First-principles data

Within DFT (r2SCAN), Al3LuS6 in No. 146 is found to have a V/N of 18.8 Å³/atom. Within hybrid DFT (HSE06), Ti5Zr3Bi8O28 in No. 1 is found to have a V/N of 13.7 Å³/atom. Within hybrid DFT (HSE06), Ge5P6 in No. 11 is found to have a V/N of 26.6 Å³/atom. In4Bi2S9 in No. 11 was studied in r2SCAN+rVV10, where its V/N equals 23.5 Å³/atom. In the lab, In4Bi2S9 (P21/m) shows a volume of 23.40 Å³/atom (diffraction).